## Pt7I8Br6 (Cmce), temperature: 300
Boltzmann equation in r²SCAN+rVV10 results
avg. lattice thermal conductivity (LTC) at room temperature with the r2SCAN meta-GGA: 0.37 W/mK
smallest principal value of the lattice thermal conductivity tensor at room temperature from the Boltzmann transport equation with r²SCAN: 0.33 W/mK
κ_L anisotropy (max/min) at room temperature from the r²SCAN phonon BTE: 1.21
⟨Γ/ω⟩ (phonon BTE, r2SCAN, 300 K): 2.09 %
coherence fraction κ_C/(κ_P + κ_C) at room temperature from r2SCAN BTE calculations: 12.22 %

## BeZnTe2 (I-42d), temperature: 300
Boltzmann equation in r²SCAN results
avg. lattice thermal conductivity (LTC) at room temperature with the r2SCAN meta-GGA: 15.9 W/mK
smallest principal value of the lattice thermal conductivity tensor at room temperature from the Boltzmann transport equation with r²SCAN: 15.10 W/mK
κ_L anisotropy (max/min) at room temperature from the r²SCAN phonon BTE: 1.08
⟨Γ/ω⟩ (phonon BTE, r2SCAN, 300 K): 0.53 %
coherence fraction κ_C/(κ_P + κ_C) at room temperature from r2SCAN BTE calculations: 0.93 %

## Al4GeSiAs4 (R3m), temperature: 300
Boltzmann equation in r²SCAN results
avg. lattice thermal conductivity (LTC) at room temperature with the r2SCAN meta-GGA: 81.3 W/mK
smallest principal value of the lattice thermal conductivity tensor at room temperature from the Boltzmann transport equation with r²SCAN: 70.77 W/mK
κ_L anisotropy (max/min) at room temperature from the r²SCAN phonon BTE: 1.22
⟨Γ/ω⟩ (phonon BTE, r2SCAN, 300 K): 0.24 %
coherence fraction κ_C/(κ_P + κ_C) at room temperature from r2SCAN BTE calculations: 0.26 %

## AlTaO4 (Pbcn), temperature: 300
Boltzmann equation in r²SCAN results
avg. lattice thermal conductivity (LTC) at room temperature with the r2SCAN meta-GGA: 11.2 W/mK
smallest principal value of the lattice thermal conductivity tensor at room temperature from the Boltzmann transport equation with r²SCAN: 6.91 W/mK
κ_L anisotropy (max/min) at room temperature from the r²SCAN phonon BTE: 2.03
⟨Γ/ω⟩ (phonon BTE, r2SCAN, 300 K): 1.23 %
coherence fraction κ_C/(κ_P + κ_C) at room temperature from r2SCAN BTE calculations: 5.55 %
experiment: AlTaO4 (C2/m): thermal conductivity = 3.9 W/(m K) (polycrystal, 94.5% dense, 298 K, laser flash with DSC heat capacity)

## MgNaRbBr2Cl2 (Pmc21), temperature: 300
Boltzmann equation in r²SCAN results
avg. lattice thermal conductivity (LTC) at room temperature with the r2SCAN meta-GGA: 0.69 W/mK
smallest principal value of the lattice thermal conductivity tensor at room temperature from the Boltzmann transport equation with r²SCAN: 0.53 W/mK
κ_L anisotropy (max/min) at room temperature from the r²SCAN phonon BTE: 1.88
⟨Γ/ω⟩ (phonon BTE, r2SCAN, 300 K): 6.85 %
coherence fraction κ_C/(κ_P + κ_C) at room temperature from r2SCAN BTE calculations: 34.05 %

## NiBe5Te6 (P42/mmc), temperature: 300
Boltzmann equation in r²SCAN results
avg. lattice thermal conductivity (LTC) at room temperature with the r2SCAN meta-GGA: 24.2 W/mK
smallest principal value of the lattice thermal conductivity tensor at room temperature from the Boltzmann transport equation with r²SCAN: 8.09 W/mK
κ_L anisotropy (max/min) at room temperature from the r²SCAN phonon BTE: 3.99
⟨Γ/ω⟩ (phonon BTE, r2SCAN, 300 K): 0.29 %
coherence fraction κ_C/(κ_P + κ_C) at room temperature from r2SCAN BTE calculations: 0.78 %

## LiGaGe2N4 (I-42m), temperature: 300
Boltzmann equation in r²SCAN results
avg. lattice thermal conductivity (LTC) at room temperature with the r2SCAN meta-GGA: 77.2 W/mK
smallest principal value of the lattice thermal conductivity tensor at room temperature from the Boltzmann transport equation with r²SCAN: 75.06 W/mK
κ_L anisotropy (max/min) at room temperature from the r²SCAN phonon BTE: 1.04
⟨Γ/ω⟩ (phonon BTE, r2SCAN, 300 K): 0.31 %
coherence fraction κ_C/(κ_P + κ_C) at room temperature from r2SCAN BTE calculations: 0.23 %

## RbIrNbO6 (Cm), temperature: 300
Boltzmann equation in r²SCAN results
remark: without scattering by spins
avg. lattice thermal conductivity (LTC) at room temperature with the r2SCAN meta-GGA: 1.56 W/mK
smallest principal value of the lattice thermal conductivity tensor at room temperature from the Boltzmann transport equation with r²SCAN: 1.31 W/mK
κ_L anisotropy (max/min) at room temperature from the r²SCAN phonon BTE: 1.39